Calculated properties

1. Cs₃FeF₆ (space group Fm3̄m, cubic): PBE+U largest on-site spin moment 4.420 Bohr magnetons
2. MgCoSiO4 (space group Pnma): r²SCAN largest on-site spin moment 2.710 Bohr magnetons
3. spinel CoCr2O4 (space group Fd-3m): PBEsol largest on-site spin moment 2.735 Bohr magnetons
4. trirutile-type nickel tantalate, ↑↓↑↓ spin stacking of (001) planes: LDA largest on-site spin moment 1.468 Bohr magnetons, energy with respect to the ferromagnetically initialized state -4.89 meV per Ni atom; vs experimental value: NiTa2O6 (P42/mnm): ordered moment = 1.6 μB (for Ni, 1.5 K, neutron powder diffraction)
5. AgMnF₄ (space group P4̄3m, cubic): revPBE largest on-site spin moment 3.765 Bohr magnetons
6. LiCrPBr (space group P3m1): PBEsol largest on-site spin moment 2.920 Bohr magnetons
7. Cd4Mn2S3Se3 (space group P3m1), on the lattice of Cd4Zn2S3Se3: revTPSS (remark: doubtful: the run may have ended in a false, metastable or unconverged electronic or spin state) largest on-site spin moment 4.392 Bohr magnetons
8. La₂RuAlO₆ (space group P4/mmm, tetragonal), at 1.5 gigapascals: PBEsol (remark: doubtful) largest on-site spin moment 0.168 Bohr magnetons
9. cobalt blue (CoAl₂O₄), +3.6% equibiaxial strain in (001), other strain components zero: PBE largest on-site spin moment 2.698 Bohr magnetons; vs experimental value: unstrained CoAl2O4 (spinel, Fd-3m): ordered moment = 1.9 μB (for Co, collinear, along [001])
10. CeCoO3 (space group R-3c): PBEsol largest on-site spin moment 0.760 Bohr magnetons
11. CuV₂O₆ (copper(II) metavanadate) (space group P1̄, triclinic), (010) in-plane biaxial strain of +1.5%: PBEsol largest on-site spin moment 0.561 Bohr magnetons, energy relative to the unstrained structure 2.658 meV per atom; vs experimental value: unstrained CuV2O6 (triclinic, P-1): ordered moment = 0.7 μB (for Cu, 0 K, powder neutron diffraction with NMR extrapolation)
12. Co₅PdO₈ (space group R3̄m, rhombohedral): r²SCAN largest on-site spin moment 2.640 Bohr magnetons
13. TiBiAl2O6 (space group R3): HSEsol largest on-site spin moment 0.896 Bohr magnetons
14. Cr₂F₅ (dichromium pentafluoride) (space group C2/c, monoclinic): HSEsol largest on-site spin moment 3.751 Bohr magnetons; vs experimental value: ordered moment = 2.66 μB (for Cr, 2 K, neutron powder diffraction)
15. Ag₂CoMn₃O₈ (space group R3m, rhombohedral): PBE+U largest on-site spin moment 3.420 Bohr magnetons
16. CrVO₄ (chromium(III) vanadate) (space group I4₁md, tetragonal), +2.25% [100]/[001] shear strain: PBE largest on-site spin moment 2.485 Bohr magnetons, energy relative to the unstrained structure -0.968 meV per atom, τ 1.418 GPa; vs experimental value: unstrained CrVO4 (Cmcm): ordered moment = 2.1 μB (powder, for Cr, 4.2 K, low-resolution neutron diffraction)
17. Y₂TiCrO₇ (space group Cmc2₁, orthorhombic): r²SCAN largest on-site spin moment 2.050 Bohr magnetons
18. CuIn₂SnO₆ (space group P6̄m2, hexagonal), at 5 gigapascals: r²SCAN largest on-site spin moment 0.712 Bohr magnetons
19. Ni₆SnO₈ (space group Cc, monoclinic): r²SCAN largest on-site spin moment 1.580 Bohr magnetons
20. TlVOF₄ (space group P2₁/c, monoclinic): PBE+U largest on-site spin moment 0.000 Bohr magnetons
21. Zr₃Co₃C₅ (space group P6₃/mmc, hexagonal): PBE largest on-site spin moment 0.000 Bohr magnetons
22. Mn9Co3O16 (space group P-4m2): r²SCAN largest on-site spin moment 4.400 Bohr magnetons
23. LaCeO₃ (space group P3m1, trigonal), +2.4% equibiaxial strain in (0001), other strain components zero: PBEsol+D3(BJ) largest on-site spin moment 0.803 Bohr magnetons
24. β-titanium(III) bromide (space group P6₃/mcm, hexagonal), (0001) in-plane biaxial strain of +3.6%: LDA largest on-site spin moment 0.135 Bohr magnetons, energy relative to the unstrained structure 9.511 meV per atom, average of the two in-plane principal stresses (tension taken as positive) 1.489 GPa